LiO4I [I41/a, #88] by SevenNet-0 (machine-learned potential) -> GH 10.49 GPa, Young's modulus E in the Hill approximation 26.71 GPa, elastic modulus C11 44.78 GPa, elastic modulus C12 27.40 GPa, elastic modulus C13 12.40 GPa, elastic modulus C33 16.45 GPa
PbS, ultrathin sheet by DFT-HSE06 (remark: doubtful) -> ionization energy 7.41 eV
InGaO3 [R3c, #161], (11-20) in-plane biaxial strain of -0.8% by DFT-r2SCAN -> lattice strain perpendicular to the (11-20) planes 0.627 %
PdNi [P4/nmm, #129] by DFT-PBEsol -> magnetization M 0.50 μB per atom
V2CSi [R-3m, #166] by DFT-PBE -> volume per atom 11.6 Å3/atom
ordered In0.5Al0.5As0.5Sb0.5 [R3m, #160] by PET-MAD-S 1.6 (machine-learned potential) -> volume per atom 28.6 Å3/atom
AuNi [P4/nmm, #129] by DFT-PBEsol -> magnetization M 0.22 μB per atom
Lu [P63/mmc], at 6 GPa by DFT-r2SCAN -> volume per atom 26.1 Å3/atom; vs observed: Lu (P63/mmc) at ambient pressure: volume = 29.69 Å³/atom (diffraction)
Rb2SnF6 [P-3m1] by SCAN -> theoretical Eg 5.97 eV
AgInCl4 [C2/m, #12], (100) in-plane biaxial strain of +1.5% by LDA (VWN) -> theoretical Eg 1.52 eV
Zr10Al3Sn3 [P-62m] by DFT-r2SCAN -> density of states within about 0.4 eV of the Fermi energy 0.609 states/eV per atom
Sn3N4 [I-43d, #220] by LAK -> effective mass of electrons 0.12 mₑ
Sn3SSe5, ultrathin sheet by LAK (remark: doubtful) -> ionization energy 6.57 eV
ordered Si0.5Ge0.25Sn0.25 [P-4m2, #115], (001) in-plane biaxial strain of +1% by DFT-PBEsol -> elastic strain energy 1.679 meV/atom, average in-plane stress (tensile positive) 1.163 GPa
ordered Ge0.5Sn0.5O2 [P63mc, #186] by DFT-PBEsol (remark: doubtful) -> mh* (harmonic average over directions) 2.868 mₑ
Sb2SeTe2, ultrathin sheet by DFT-PBEsol -> mh* (harmonic average over directions) 0.226 mₑ
Pt5Ni3Ge2Si6 [Pm] by PET-OMat-S (machine-learned potential) -> GH 58.23 GPa, Young's modulus E in the Hill approximation 155.7 GPa, VRH Poisson's ratio 0.337, longitudinal wave velocity of the polycrystalline aggregate 4.749 km s⁻¹, polycrystalline transverse sound velocity 2.357 km s⁻¹, ΘD (elastic) 322.9 K
cubic perovskite KZnF3 by DFT-PBE -> cell length a 4.128 Å, ρ 3.813 g/cm³, average nearest-neighbour interatomic distance 2.235 Å, min. F–1NN distance 2.064 Å, distance from F to its farthest first-shell neighbor 2.064 Å; vs observed: a = 4.055 Å, density = 4.02 g/cm³ (perovskite)
HfGeO4 [I41/a, #88] by PW91 -> theoretical direct band gap 4.108 eV
SnSi2CGe2 [I-4m2, #119] by DFT-PBE (remark: doubtful: it includes the strain energy of another functional's geometry) -> formation energy per atom 0.47 eV per atom
ordered In0.5Al0.5Sb [P-4m2, #115] by DFT-PBE -> theoretical direct band gap 0.286 eV
Sr2CuTeO6 [I4/m] by DFT-r2SCAN -> theoretical Eg 0.86 eV
TeSe5 [P1, #1], under uniaxial strain of -1% in the [001] direction by DFT-PBEsol -> elastic strain energy 0.515 meV/atom, axial stress under uniaxial loading (tensile positive) -0.617 GPa
Sr2ZnS3 [Pnma, #62], (001) in-plane biaxial strain of -2.4% by DFT-PBE -> volume per atom 23.4 Å3/atom